MoSiC₂ (P3m1), Ga_{Si} (site 2 of 2), site fraction 1/8
functional: PBEsol
substitution energy: 1.64 eV

GeSi₄ (R3m), Siᵢ×, Ge-rich limit, 30-atom supercell
functional: WC
remark: doubtful: it includes the strain energy of another functional's geometry
formation enthalpy: 3.44 eV

Ni₂Cu₃(0 0 1) (C2/m), t_film = 8.0 Å
functional: MEAM (force field)
surface energy: 1.83 J/m2

GaAl₂P₃(112̄0) (P3m1), t_film = 7.8 Å
functional: PBE
surface energy: 0.83 J/m2

Al3GaN4 (P-43m)
functional: PBEsol
cell volume per atom: 10.7 Å³/atom

γ-InSe (R3m), 2D sheet, layer count 1
functional: rev-vdW-DF2
m_e*: 0.18 m₀

spinel Sn₃N₄ (Fd3̄m), Vac_{Sn}× (6-fold site), Sn-rich limit, 28-atom supercell
functional: PET-OMat-S (machine-learned potential)
formation enthalpy: 7.23 eV

NbVB₄ (Immm)
functional: PET-MAD-S 1.6 (machine-learned potential)
transverse wave speed c_T in a polycrystalline solid: 5.826 km s⁻¹
Θ_D (elastic): 930.6 K

TiNbSi4 (Amm2), (010) surface, 5.3 Å film
functional: PET-MAD-S 1.6 (machine-learned potential)
surface energy: 2.24 J/m2

WRu₃O₈ (P2/m)
functional: PBE
mean bond length at the Ru site for 6-fold coordination: 2.002 angstrom

FeCl₂ (R3̄m), 2D sheet, layer count 1
functional: LDA (VWN)
average DOS within approximately ±0.2 eV of the Fermi level: 0.829 states/eV per atom
spin polarization near the Fermi level: -100 %
highest spin moment of any atom: 3.492 μ_B

AgGaNBr (R3m), Si_{Ga}, site fraction 1/7
functional: PBEsol
unit-cell parameter a: 3.295 angstrom
c: 21.52 angstrom
average distance from the dopant site to its 3 nearest neighbors: 1.784 angstrom
relative variation of the volume per atom: -0.433 %

rock-salt AgCl(0 0 1) (Fm3̄m), t_film = 11.1 Å
functional: PBE0@PBE
calculated lowest direct band-gap energy E_dir: 4.559 eV
expt.: bulk AgCl (Fm-3m): smallest direct gap 5.15 eV (single crystal, direct transition at zone centre)

InF₃ (R3̄c), Sn_{In}, x_Sn = 12.5%
functional: PBE
remark: doubtful
total magnetic moment per cell: 0.406 μ_B
highest spin moment of any atom: 0.140 μ_B

Co, (111)-oriented film, roughly 8 angstroms thick
functional: PBE
average DOS within approximately ±0.2 eV of the Fermi level: 0.818 states/eV per atom
spin polarization near the Fermi level: -63.64 %
highest spin moment of any atom: 1.742 μ_B

Ag(0 0 1), t_film = 4.0 Å
functional: LDA
average DOS within approximately ±0.2 eV of the Fermi level: 0.317 states/eV per atom

ZrTiO₄(0 1 0) (P2₁/m), t_film = 7.2 Å
functional: PBEsol
calculated band gap: 3.31 eV
expt.: bulk ZrTiO4 (alloy, Pbcn): band gap 3.65 eV (diffuse reflectance at room temperature)

LiMg₂Sn(0 1 0) (Cm), t_film = 5.0 Å
functional: LDA
average DOS within approximately ±0.2 eV of the Fermi level: 0.499 states/eV per atom

alpha-quartz BeF₂
functional: PBE0@PBE
calculated max. energy gap near E_F: 11.72 eV
calculated highest occupied to lowest unoccupied eigenvalue gap: 11.72 eV

TaSe₂ (P6₃/mmc), 2D sheet, 5L
functional: PBE+D3(BJ)
energy of cleavage: 0.57 J/m2

Mg₄S₃Te(112̄0) (P3m1), t_film = 8.3 Å
functional: PBEsol
ionization potential: 5.75 eV

ScZr₂C₃ (I4/mmm), Vac_{C}× (next to 4 Sc and 2 Zr), 30-atom cell, chemical potentials of the pure elements
functional: PET-MAD-S 1.6 (machine-learned potential)
formation enthalpy: -1.29 eV

InGaZnO₄ (R3m), Al_{Zn}, site fraction 1/4
functional: RPBE
calculated max. energy gap near E_F: 1.084 eV
calculated highest occupied to lowest unoccupied eigenvalue gap: 0.000 eV
expt.: undoped InGaZnO4 (phase not stated): band gap 3.4 eV

Al₆P₅N (P31m), Vac_{Al}× (site 1 of 3), 36 atoms per supercell
functional: PBE
max. displacement of host atoms: 1.634 angstrom

Pb₄Zr₂HfTiO₁₂ (Amm2)
functional: PBE
m_e*: 0.32 m₀

K(1 1 0) (Im3̄m), t_film = 11.1 Å
functional: PBEsol
remark: doubtful: the k-mesh, or the interpolation on it, may be too coarse
workfunction: 2.48 eV
expt.: work function 2.39 eV (single crystal, (110) face)

Hf₂CSn MAX phase, Vac_{Hf}×, 32-atom cell, chemical potentials of the pure elements
functional: PW91
remark: doubtful: it includes the strain energy of another functional's geometry
formation enthalpy: 3.53 eV

MgSiO₃ (C2/m), N_{O} (site 3 of 3), site fraction 1/18
functional: PBEsol
remark: doubtful
highest spin moment of any atom: 0.532 μ_B

Ca₃La (Pm3̄m)
functional: r²SCAN+D3(BJ)
remark: doubtful
average DOS within approximately ±0.4 eV of the Fermi level: 1.598 states/eV per atom

ZrNbCN (P4/mmm), V substituting for Zr, 25% V
functional: PBE
average DOS within approximately ±0.4 eV of the Fermi level: 0.421 states/eV per atom
spin polarization near the Fermi level: 2.65 %

karrooite (MgTi₂O₅) (Cmcm), (0 0 1)-oriented surface, t_film = 10.1 Å
functional: MACE-MPA-0 (machine-learned potential)
surface energy: 1.11 J/m2

MgCd4STe4 (Cm), neutral Cd vacancy (site 1 of 4), 30-atom cell, from the pure elements
functional: PET-OMat-S+D3(BJ) (machine-learned potential)
formation enthalpy: 2.56 eV